* ordered InP0.25As0.75 (No. 115): DFT (r2SCAN) volume 27.8 Å³ per atom
* In3AlZn2Ta6 (No. 107): r2SCAN+D3(BJ)+SOC volume 17.4 Å³ per atom
* TiZr2Se3S3 (P1): r2SCAN+D3(BJ) volume 23.1 Å³ per atom
* GaCl (gallium(I) chloride) (No. 63): DFT (LDA) (remark: doubtful: it relaxed to a cell whose proportions differ from the given one's by over 8%) volume 23.7 Å³ per atom
* Nb4Hf2CN5 (No. 156): DFT (PBEsol) volume 10.9 Å³ per atom
* MgTiIrGa (F-43m), -1% uniaxial strain along [111]: DFT (r2SCAN) volume 14.8 Å³ per atom
* Pt3Si (Pm-3m): DFT (r2SCAN) volume 14.6 Å³ per atom
* SbS2 (No. 12): PET-MAD-S 1.6+D3(BJ) (machine-learned potential) volume 23.1 Å³ per atom
* Ga3N2As (No. 156), under biaxial strain of +2% in the (10-10) plane: r2SCAN+rVV10+SOC volume 14.9 Å³ per atom
* SrRh2B2N (I4/mmm), at 10 GPa: SevenNet-l3i5 (machine-learned potential) volume 12.3 Å³ per atom
* theta-manganese mononitride, under biaxial strain of +2.4% in the (001) plane: MACE-MPA-0 (machine-learned potential) volume 9.4 Å³ per atom
* SbGa3Se4S2 (No. 8): PET-MAD-S 1.6 (machine-learned potential) volume 26.2 Å³ per atom
* YLi2NaAs2 (No. 164): DFT (r2SCAN) volume 19.1 Å³ per atom
* FeSb2 (iron diantimonide) (No. 140): MS-B86bl volume 20.0 Å³ per atom [experiment: FeSb2 (Pnnm): volume 20.32 Å³/atom (diffraction)]
* ordered Hf5Zn0.5Cd0.5 (No. 139): vdW-DF3-opt1 volume 20.7 Å³ per atom
* SiHF3 (trifluorosilane) (No. 36), 4.5 GPa: HSE06+D3 volume 11.2 Å³ per atom
* MgH2CdO2Cl2 (No. 156): hybrid DFT (HSE06) volume 14.4 Å³ per atom
* ZrHfS3Te (No. 156), under biaxial strain of +0.75% in the (0001) plane: r2SCAN+D3(BJ) volume 24.8 Å³ per atom
* TiAu4 (I4/m): EAM (force field) volume 17.4 Å³ per atom
* TaVGa2 (Amm2), -0.8% biaxial strain in the (001) plane: hybrid DFT (HSE06) volume 15.2 Å³ per atom
* NbKS2 (No. 194): DFT (r2SCAN) volume 20.2 Å³ per atom [experiment: volume 19.65 Å³/atom (diffraction)]
* ε-FeSi-type nickel monosilicide, under biaxial strain of -3% in the (001) plane: HSEsol volume 10.7 Å³ per atom [experiment: unstrained NiSi (Pnma): volume 12.10 Å³/atom (diffraction)]
* MnBaPF (No. 129): DFT (r2SCAN) volume 21.4 Å³ per atom [experiment: volume 20.75 Å³/atom (293 K, diffraction)]
* chalcopyrite AISe (No. 122), -3% uniaxial deformation along [110]: hybrid DFT (HSE06) volume 28.0 Å³ per atom [experiment: unstrained AgInSe2 (I-42d): volume 27.27 Å³/atom (diffraction)]
* Si (elemental silicon) (No. 206), -1.5% uniaxial deformation along [001]: DFT (PBEsol) volume 17.8 Å³ per atom [experiment: unstrained Si (Ia-3): volume 18.26 Å³/atom (diffraction)]
* AgAu5 (No. 187): HISS volume 17.6 Å³ per atom
* ordered In0.25Ga0.75P (No. 25): DFT (LDA) volume 21.1 Å³ per atom
* beta-InSe (P63/mmc), +2% uniaxial strain along [1-100]: optB88-vdW volume 31.3 Å³ per atom
* Sn2NiRuNb2 (No. 122): r2SCAN+rVV10 volume 18.6 Å³ per atom
* Ga5Pd (No. 189): r2SCAN+D3(BJ)-ATM volume 16.4 Å³ per atom [experiment: Ga5Pd (I4/mcm): volume 17.33 Å³/atom (diffraction)]
* NbCuNa2S4 (No. 121): HSEsol volume 23.6 Å³ per atom
* Mg3ZnTe4 (P-43m), +3% biaxial strain in the (111) plane: MS1 volume 34.0 Å³ per atom